{"formula": "Al5C3N", "sg": "No. 186", "xc": "r2SCAN", "formation energy [eV per atom]": -0.48}
{"formula": "Ta3Te4", "sg": "No. 12", "xc": "r2SCAN", "formation energy [eV per atom]": -0.27}
{"formula": "silver indium selenide", "sg": "No. 166", "xc": "r2SCAN", "formation energy [eV per atom]": -0.47, "experiment": "AgInSe2 (I-42d): formation enthalpy -241.8 kJ/mol, or -0.6265 eV/atom"}
{"formula": "indium(I) selenide", "sg": "No. 58", "xc": "r²SCAN+rVV10", "formation energy [eV per atom]": -0.31}
{"formula": "Hf0.111Zr0.889Se2", "sg": "No. 164", "case": "random alloy", "xc": "r²SCAN+rVV10", "formation energy [eV per atom]": -1.57}
{"formula": "barium zinc fluoride", "sg": "No. 36", "xc": "r2SCAN", "formation energy [eV per atom]": -3.41}
{"formula": "Mg2Mo3O8", "sg": "P63mc", "xc": "r2SCAN", "formation energy [eV per atom]": -2.37}
{"formula": "Zn2GeSiN4", "sg": "No. 82", "xc": "r2SCAN", "formation energy [eV per atom]": -0.64}
{"formula": "RhBa6N", "sg": "No. 12", "xc": "r²SCAN+rVV10", "formation energy [eV per atom]": -0.28}
{"formula": "diiron arsenide", "sg": "No. 129", "xc": "r2SCAN", "formation energy [eV per atom]": -0.03}
{"formula": "lanthanum chromite", "sg": "No. 62", "xc": "r²SCAN+U", "formation energy [eV per atom]": -3.20, "experiment": "formation enthalpy -1536 kJ/mol (298.15 K, from solid-state cell emf measured at 875-1175 K)"}
{"formula": "V2CaO5", "sg": "No. 59", "xc": "r²SCAN+U", "formation energy [eV per atom]": -2.81}
{"formula": "HfTl2I5Cl", "sg": "No. 107", "xc": "r²SCAN+rVV10", "formation energy [eV per atom]": -1.04}
{"formula": "Ti2.5Nb2.5Te4", "sg": "No. 87", "case": "random alloy", "xc": "r2SCAN", "formation energy [eV per atom]": -0.63}
{"formula": "Zn0.933Ca0.067Se", "sg": "F-43m", "case": "random alloy", "xc": "r2SCAN", "formation energy [eV per atom]": -0.91}
{"formula": "YPd0.238Ni0.762Al", "sg": "No. 189", "case": "random alloy", "xc": "r2SCAN", "formation energy [eV per atom]": -0.66}